C5N4 in R3c, pressurized to 0.5 GPa
functional: MACE-MPA-0+D3(BJ) (machine-learned potential)
mean atomic volume: 17.8 Å^3/atom

VMo2 in C2/m
functional: r2SCAN+rVV10
mean atomic volume: 14.7 Å^3/atom

Ga6N4PAs in P3m1
functional: r2SCAN+D4
mean atomic volume: 14.2 Å^3/atom

CdZn5STe3Se2 in Cm
functional: HSE06
mean atomic volume: 26.3 Å^3/atom

Si2TiS3Se3 in P3m1
functional: r2SCAN+D3(BJ)
mean atomic volume: 19.9 Å^3/atom

NbV2Si in Ama2
functional: GGA-PBEsol
mean atomic volume: 13.8 Å^3/atom

NbWMo4 in P-1
functional: vdW-DF2
mean atomic volume: 17.2 Å^3/atom

Zr3TiAg4In4 in P-43m
functional: PET-MAD-S 1.6 (machine-learned potential)
mean atomic volume: 22.4 Å^3/atom

Nb
functional: LDA
mean atomic volume: 17.2 Å^3/atom
experiment: volume 18.56 Å³/atom (diffraction)

MgHgO2 in R-3m, pressurized to 16 GPa
functional: LAK
mean atomic volume: 12.2 Å^3/atom

Sr2Mg2PdPtSi4 in C222, (100) in-plane biaxial strain of +2.25%
functional: rVV10
mean atomic volume: 20.7 Å^3/atom

BiSbAlS4I in Cm
functional: SevenNet-l3i5+D3(BJ) (machine-learned potential)
mean atomic volume: 24.5 Å^3/atom

Mn2OsSi in Pmmm, +2.4% biaxial strain in the (100) plane
functional: GGA-PBEsol
remark: doubtful
mean atomic volume: 12.3 Å^3/atom

In3Al2AsN2P2 in Cm
functional: r²SCAN
mean atomic volume: 19.2 Å^3/atom

Al3GaPSb3 in Amm2
functional: r2SCAN+D3(BJ)
mean atomic volume: 26.6 Å^3/atom

Al2O3 in R3m
functional: PET-MAD-S 1.6+D3(BJ) (machine-learned potential)
mean atomic volume: 9.0 Å^3/atom
experiment: Al2O3 (R-3c): volume 8.50 Å³/atom (diffraction)